Calculated properties

HSEsol predicts that the (110) surface plane of zinc-blende SiGe (9.8 Å film, hydrogen-capped) has an electron affinity χ of 3.30 eV.

LDA gives a sheet of PbSiCTe (space group R3m) (2 layers) (remark: doubtful) an electron affinity χ of 4.04 eV.

SCAN predicts that the (100) surface plane of Li2AgSb (space group Cmcm) (4.0 Å film) has an electron affinity χ of 2.71 eV.

PW91 gives the (100) surface plane of Pb4S2SeTe (space group C2/m) (21.1 Å film) an electron affinity χ of 4.38 eV.

WC predicts that the (110) surface plane of NaCl-type CsCl (22.5 Å film) has an electron affinity χ of 0.59 eV.

r2SCAN gives the (0001) surface of SnO2 (space group P3121) (10.4 Å film) an electron affinity χ of 5.45 eV. When SnO2 (phase not stated) is measured, the electron affinity is 4.3 eV (conduction band minimum relative to vacuum).

PBE+D3(BJ) gives the (110) surface plane of HP3-SiS2 (10.0 Å film) an electron affinity χ of 4.32 eV.

PBE gives the (11-20) surface plane of InAlN2 (space group P3m1) (8.3 Å film) an electron affinity χ of 4.06 eV.

PBEsol predicts that the (111) surface of antifluorite Mg2Ge (space group Fm-3m) (7.3 Å film) has an electron affinity χ of 2.76 eV.

PBEsol gives the (11-20) surface plane of Sn2SeTe (space group R-3m) (4.3 Å film) an electron affinity χ of 3.76 eV.

LDA gives the (100) surface of ZrO2 (space group Pca21) (7.9 Å film) an electron affinity χ of 4.25 eV. In the lab, ZrO2 (phase not stated) shows an electron affinity of 2.07 eV.

PBE gives the (100) surface plane of Ag4TiS4 (space group I-42m) (8.8 Å film) an electron affinity χ of 4.75 eV.

PBEsol+D3(BJ) gives the (11-20) surface of In2AlNP2 (space group P3m1) (5.8 Å film) an electron affinity χ of 4.35 eV.

PBE0@PBE predicts that the (100) surface of InGaSTe (space group Pmn21) (4.1 Å film) has an electron affinity χ of 4.33 eV.

BLYP predicts that a neutral Se_Te center in a sheet of InGaSeTe (36-atom cell) (remark: doubtful) has an electron affinity χ of 4.21 eV.

HSE06 predicts that the (11-20) surface plane of PbSnSSe (space group R3m) (8.4 Å film) has an electron affinity χ of 3.31 eV.

PBE gives the (100) surface plane of HfTiO4 (space group C2/m) (18.3 Å film) an electron affinity χ of 3.47 eV.

HSE06@PBE predicts that the (100) surface plane of GaAlP2 (space group P-4m2) (9.7 Å film) has an electron affinity χ of 4.22 eV.

PBE+D3 predicts that a sheet of Ga4TeSe3 (space group Cm) (2 layers) has an electron affinity χ of 3.60 eV.

LDA gives a sheet of PbCdBr4 (space group P2/m) (2 layers) an electron affinity χ of 4.41 eV.

r2SCAN predicts that the (010) surface of Cd2Hg3Se2Te3 (space group Cm) (6.9 Å film) has an electron affinity χ of 4.10 eV.

r²SCAN+rVV10 gives a sheet of PbSnO2 (space group P2_1/m) (2 layers) an electron affinity χ of 2.80 eV.

PBEsol predicts that the (110) surface plane of KNaLi2Te2 (space group Pmma) (9.3 Å film) has an electron affinity χ of 2.22 eV.

LDA predicts that the (11-20) surface plane of wurtzite InAs (space group P6_3mc) (8.7 Å film) has an electron affinity χ of 4.40 eV. In the lab, InAs (F-43m) shows an electron affinity of 4.9 eV.

LDA gives a sheet of SnPtSe4 (space group C2/m) (1 layer) an electron affinity χ of 4.94 eV.

HSE06@PBE gives the (001) surface plane of rutile-type SiO2 (12.1 Å film) an electron affinity χ of 3.77 eV. In experiments on SiO2 (phase not stated), the electron affinity is 0.9 eV.

vdW-DF-cx predicts that the (10-11) surface of TiO2 (space group P3221) (7.8 Å film) has an electron affinity χ of 4.55 eV. Measurements on TiO2 (phase not stated) find an electron affinity of 4 eV.

PBE gives the (110) surface plane of zinc-blende GaP (space group F-43m) (15.4 Å film) an electron affinity χ of 4.13 eV. In the lab, it shows an electron affinity of 3.45 eV (single crystal, (110) face, cleaved surface, approximate preliminary value, photoemission).

LDA gives a sheet of ZrSnS4 an electron affinity χ of 6.58 eV.

PBE predicts that the (110) surface plane of alpha-SnS (space group Pnma) (7.6 Å film) has an electron affinity χ of 4.06 eV. Measurements on SnS (Pnma) find an electron affinity of 3.65 eV (single crystal, 300 K, XPS and IPES).

PBEsol gives the (11-20) surface plane of NaBiS2 (space group R-3m) (4.0 Å film) an electron affinity χ of 2.59 eV.

vdW-DF-cx predicts that a sheet of ScHO2 (space group Cmc2_1) (1 layer) has an electron affinity χ of 1.00 eV.